Calculated properties

Formula  Symmetry  measured  Functional  PBEsol volume at room temperature including vibrational effects [Å3/atom]
Ti2BC  #166  -  PBEsol, at 300 K with vibrations  10.58
BaNdBi6  #225  -  PBEsol, at 300 K with vibrations  31.62
Sc3P2  #62  -  PBEsol, at 300 K with vibrations  18.45
Nb7B6C3  #65  volume = 10.53 Å³/atom (diffraction)  PBEsol, at 300 K with vibrations  10.46
HoCoIn5  #123  volume = 21.89 Å³/atom (diffraction)  PBEsol, at 300 K with vibrations  21.57
perovskite-type NdRh3B  -  volume = 14.92 Å³/atom (diffraction)  PBEsol, at 300 K with vibrations  14.96
NaLi2Br3  P-3m1  -  PBEsol, at 300 K with vibrations  22.88
NaLaS2  #227  -  PBEsol, at 300 K with vibrations  25.53
HoAg2Al  #225  -  PBEsol, at 300 K with vibrations  19.15
L12 TiPt3  -  volume = 14.80 Å³/atom (diffraction)  PBEsol, at 300 K with vibrations  14.95
PaIr2P2  P-3m1  -  PBEsol, at 300 K with vibrations  17.07
NaMgTlPb  F-43m  -  PBEsol, at 300 K with vibrations  26.03